crystal; space group; system; functional; remark; result; lab value
MnPtSb; F-43m, cubic; -; optB86b-vdW; -; "density of states N(E) averaged over approximately EF ± 0.2 eV 0.278 states/eV per atom; mean Fermi speed 7.414 10⁵ m/s; spin polarisation near the Fermi level 80.41 %; maximum local spin moment 3.793 μB"; ordered moment = 4.02 μB (half-Heusler, for Mn, spin moment only, XMCD sum rules)
In5GaP5Sb; P3m1, trigonal; with the lattice vectors of In5GaAs5Sb; PET-MAD-S 1.6 (machine-learned potential); -; bulk modulus B 42 GPa; -
Sr2Nb2O7; Cmc2_1, orthorhombic; -; r2SCAN; -; longest Nb–neighbour distance in the first coordination sphere 2.319 Å; -
BaZn2Sn2; P4/nmm, tetragonal; -; PBEsol; -; "cell parameter a 4.734 Å; c-axis length 11.09 Å; theoretical density 6.757 g/cc; mean nearest-neighbour distance 2.883 Å; shortest Zn–neighbor distance in the first coordination shell 2.652 Å; longest Zn–neighbour distance in the first coordination sphere 2.797 Å"; a = 4.69, c = 11.33 Å (CaBe2Ge2 type, X-ray diffraction), density = 6.63 g/cm³ (CaBe2Ge2 type, measured density)
In2Ga4AlN7; Imm2, orthorhombic; -; PET-OMat-S+D3(BJ) (machine-learned potential); without LO-TO splitting; highest phonon wavenumber at q = 0 (without LO–TO splitting) 707 1/cm; -
BaSrBiCl; P4/mmm, tetragonal; -; r2SCAN; -; "elastic constant C44 10.54 GPa; Hill-averaged Poisson ratio 0.246; longitudinal sound velocity vl (polycrystalline) 3.203 km/s; polycrystalline shear wave velocity 1.858 km/s; Debye temperature derived from elastic moduli 182.0 K"; -
Cu6ZnGe; P-6m2, hexagonal; under uniaxial strain of +2% in the [0001] direction; PET-OMAD-S (machine-learned potential); -; atomic volume 12.1 Å³ per atom; -
costibite CoSbS; -; -3% biaxial strain parallel to (100); optB88-vdW; -; atomic volume 16.7 Å³ per atom; unstrained CoSbS (Pmn21): volume = 17.15 Å³/atom (diffraction)